corderoite (Hg₃S₂Cl₂) [I2₁3, No. 199] / DFT-r2SCAN / density ρ: 6.60 g cm⁻³ / decomposition energy (negative if stable): -64 meV/atom / E_coh per atom: 1.96 eV per atom; vs measured: density 6.895 g/cm³ (α (corderoite), body-centred cubic, directly measured)
CsC2N2I3 [Pmmn] / r2SCAN+rVV10 / atomic volume: 30.3 Å³/atom
orthorhombic strontium selenogallate [Cccm, No. 66] / r2SCAN+rVV10 / density ρ: 4.85 g cm⁻³ / decomposition energy (negative if stable): 5 meV/atom / E_coh per atom: 3.92 eV per atom
rock-salt HfB [Fm-3m] / DFT-PBE / density ρ: 11.13 g cm⁻³ / decomposition energy (negative if stable): 339 meV/atom / E_coh per atom: 6.75 eV per atom / electronic DOS g(E_F): 0.54 per eV per atom; vs measured: density 12.8 g/cm³ (cubic B1, theoretical, from lattice)
cubic thallium manganese chloride, transition: Néel / PBE force theorem / Curie–Weiss temperature from the magnetic force theorem: -678 K / magnon bandwidth from the magnetic force theorem: 74 meV / spin-wave velocity (magnetic force theorem): 32.2 km s⁻¹; vs measured: Curie-Weiss temperature -231 K (powder, fit above 160 K)
cubic magnesium cobaltite [Fd-3m, No. 227] / derived from a Pourbaix diagram (r2SCAN+U, with tabulated energies of ions and oxides) / largest thermodynamic driving force for aqueous decomposition at pH 14 over the 0.6 to 1.5 V potential window, normalized per Co atom: 0.15 eV
tetragonal Li1 Mn1 Sb1 [P4/nmm, No. 129] / r2SCAN+rVV10 / maximum local magnetic moment: 4.24 Bohr magnetons / saturation magnetisation μ_0M_s: 0.00 T / absolute value of the spin polarization at E_F: 0.0 % / ferromagnetic stabilization energy relative to the lowest competing magnetic order: -183 meV per magnetic atom
BaCrSeS [P21/m] / DFT-PBE / atomic volume: 27.0 Å³/atom
monoclinic Cu2 I6 In1 Na1 [C2, No. 5] / r2SCAN+rVV10 / atomic volume: 32.9 Å³/atom
tetragonal N1 Se1 U1 [P4/nmm, No. 129] / DFT-r2SCAN / maximum local magnetic moment: 1.07 Bohr magnetons / saturation magnetisation μ_0M_s: 0.22 T / absolute value of the spin polarization at E_F: 100 % / ferromagnetic stabilization energy relative to the lowest competing magnetic order: 26 meV per magnetic atom
LiH5TeO6 [P1] / r2SCAN+rVV10 / enthalpy of formation: -1.22 eV per atom
hexagonal Ga2 Ni3 Y1 [P6/mmm, No. 191] / DFT-PBE / atomic volume: 15.1 Å³/atom; vs measured: volume 14.99 Å³/atom (diffraction)
orthorhombic H2 Mg1 O5 P2 [Fdd2, No. 43] / DFT-PBE / magnetic moment: 0.00 μ_B/atom
orthorhombic B6 Be11 Si2 [C222, No. 21] / DFT-PBE / magnetic moment: 0.00 μ_B/atom
orthorhombic Br5 La1 Tl2 [Pbam, No. 55] / DFT-PBE / enthalpy of formation: -1.44 eV per atom
trigonal manganese(II) sulfide [P-3m1, No. 164] / DFT-PBE / maximum local magnetic moment: 3.52 Bohr magnetons / saturation magnetisation μ_0M_s: 0.00 T / ferromagnetic stabilization energy relative to the lowest competing magnetic order: -322 meV per magnetic atom; vs measured: MnS (Fm-3m): ordered moment 4.54 μB (for Mn, at 4.2 K, by neutron diffraction)